Calculated properties

orthorhombic Mo2RhNi [Pmmm] by PBEsol (remark: without LO-TO splitting) -> highest zone-center phonon frequency 246 cm⁻¹
orthorhombic TaW2Ti [Imm2] by MACE-MPA-0 (machine-learned potential) (remark: without LO-TO splitting) -> highest zone-center phonon frequency 255 cm⁻¹
monoclinic Cd4Mg2Se3STe2 [C2] by PBEsol (remark: without LO-TO splitting) -> highest zone-center phonon frequency 312 cm⁻¹
cubic LiRh2Al [Fm-3m] by PBEsol (remark: without LO-TO splitting) -> highest zone-center phonon frequency 469 cm⁻¹
orthorhombic SnSi5 [Cmc21] by r2SCAN (remark: without LO-TO splitting) -> highest zone-center phonon frequency 508 cm⁻¹
tetragonal Cu3SbTe4 [I-42m] by MACE-MPA-0 (machine-learned potential) (remark: without LO-TO splitting) -> highest zone-center phonon frequency 156 cm⁻¹
Mn2InGe [P4/mmm] by r2SCAN (remark: doubtful: it relaxed to a cell whose proportions differ from the given one's by over 8%; without LO-TO splitting) -> highest zone-center phonon frequency 194 cm⁻¹
In4P2AsSb [P3m1], -1% biaxial strain in the (0001) plane by PET-OMAD-S (machine-learned potential) (remark: without LO-TO splitting) -> highest zone-center phonon frequency 312 cm⁻¹
cubic LaInF6 [Fm-3m], biaxially strained by +2% in the (001) plane by r2SCAN+D4 (remark: without LO-TO splitting) -> highest zone-center phonon frequency 564 cm⁻¹
orthorhombic BaSeI [Immm] by PBEsol+D3(BJ) (remark: without LO-TO splitting) -> highest zone-center phonon frequency 278 cm⁻¹
Z phase (NbCrN), uniaxial [001] strain of +2%, laterally clamped by MACE-MPA-0 (machine-learned potential) (remark: without LO-TO splitting) -> highest zone-center phonon frequency 522 cm⁻¹
orthorhombic In4NP2Bi [Pmm2] by PET-OMAD-S (machine-learned potential) (remark: without LO-TO splitting) -> highest zone-center phonon frequency 394 cm⁻¹
tetragonal CaNiRuGe2 [I-4m2] by PBEsol (remark: without LO-TO splitting) -> highest zone-center phonon frequency 294 cm⁻¹
Na2TlNbO4 [I-42m], -3% biaxial strain in the (001) plane, other dimensions held by r2SCAN (remark: without LO-TO splitting) -> highest zone-center phonon frequency 822 cm⁻¹
trigonal YbMg2Sb2 [P-3m1] by r2SCAN (remark: without LO-TO splitting) -> highest zone-center phonon frequency 243 cm⁻¹
rhombohedral Ge5S2Se2Te [R3m] by r2SCAN (remark: without LO-TO splitting) -> highest zone-center phonon frequency 265 cm⁻¹
RaInO6I [P312] by r2SCAN+D3(BJ)-ATM (remark: without LO-TO splitting) -> highest zone-center phonon frequency 694 cm⁻¹
Ca2ZnN2 [C2/m] by r2SCAN (remark: without LO-TO splitting) -> highest zone-center phonon frequency 603 cm⁻¹
tetragonal Y3LiAl2 [P4/mmm], constrained to the Sc3LiAl2 lattice by PET-MAD-S 1.6 (machine-learned potential) (remark: without LO-TO splitting) -> highest zone-center phonon frequency 400 cm⁻¹
CdHfAs2 [R-3m] by SevenNet-l3i5 (machine-learned potential) (remark: without LO-TO splitting) -> highest zone-center phonon frequency 189 cm⁻¹
hexagonal KIBr2 [P63/mmc] by SevenNet-l3i5 (machine-learned potential) (remark: without LO-TO splitting) -> highest zone-center phonon frequency 191 cm⁻¹
trigonal TlMgInCl6 [P312] by HSE06 (remark: without LO-TO splitting) -> highest zone-center phonon frequency 285 cm⁻¹
rhombohedral In2Al5Sb4As3 [R3m], at a pressure of 2 GPa by HSE06 (remark: without LO-TO splitting) -> highest zone-center phonon frequency 384 cm⁻¹
triclinic Lu2IClBr4 [P1], constrained to the In2IClBr4 lattice by rVV10 (remark: without LO-TO splitting) -> highest zone-center phonon frequency 236 cm⁻¹
rhombohedral ordered Mg0.25Cd0.75S [R3m], under biaxial strain of -4.5% in the (10-10) plane, other dimensions fixed by PET-OMAD-S (machine-learned potential) (remark: without LO-TO splitting) -> highest zone-center phonon frequency 406 cm⁻¹
hexagonal SrPd2In [P63/mmc], uniaxially strained by +1% along [11-20] by PBEsol (remark: without LO-TO splitting) -> highest zone-center phonon frequency 190 cm⁻¹
hexagonal CaSiTeO6 [P-6c2] by r2SCAN+D3(BJ)-ATM (remark: without LO-TO splitting) -> highest zone-center phonon frequency 832 cm⁻¹
orthorhombic Ta2AlCo5 [C222], uniaxially strained by +2.4% along [100] by r2SCAN (remark: without LO-TO splitting) -> highest zone-center phonon frequency 375 cm⁻¹
monoclinic Ag2HgSiS3Se [Cm] by PBEsol (remark: without LO-TO splitting) -> highest zone-center phonon frequency 491 cm⁻¹
MgHg4S5 [R3m] by PET-OMAD-S (machine-learned potential) (remark: without LO-TO splitting) -> highest zone-center phonon frequency 349 cm⁻¹
Ti3N4 [Pnma] by PBEsol (remark: doubtful: differences from other cells or methods may come from unequal k-meshes, smearings or other settings; without LO-TO splitting) -> highest zone-center phonon frequency 788 cm⁻¹
monoclinic ordered Ge0.25Si0.75 [P2/m], biaxially strained by -1.5% in the (010) plane by PET-OMat-S (machine-learned potential) (remark: without LO-TO splitting) -> highest zone-center phonon frequency 501 cm⁻¹ [experiment: Ge0.25Si0.75 (diamond-type random alloy, Fd-3m): highest zone-centre phonon = 502 cm⁻¹ (film, 300 K, Raman scattering)]